First-principles data

formula; space group; system; method; average volume per atom [Å^3/atom]; observed
TiNb2C2; C2/c; -; GGA-PBEsol; 12.6; -
B2 RhGa; Pm-3m; -; r²SCAN; 13.5; volume = 13.55 Å³/atom (diffraction)
Ba6CuAg; P-31c; -; r²SCAN; 53.9; -
Ni27Si36N; Cm; non-spin-polarized; r²SCAN; 12.7; -
Lu2TiO5; Pnma; -; r²SCAN; 12.8; -
Sr3Fe2(SeO3)6; R-3c; -; r²SCAN+U; 15.3; -
Co7GeB16O32; C2; -; r²SCAN+U; 8.1; -
BiSb3Te6; R-3m; -; r²SCAN+rVV10; 33.4; -
CrCu63; Fm-3m; -; revTPSS; 11.3; -
Tb5Pd2Sb; I4/mcm; -; r²SCAN; 25.6; -
Ag4In3Al(SeO4)8; C2/m; -; r²SCANh; 14.2; -
CaBi2Se2F4; I4/mmm; -; r²SCAN; 17.5; -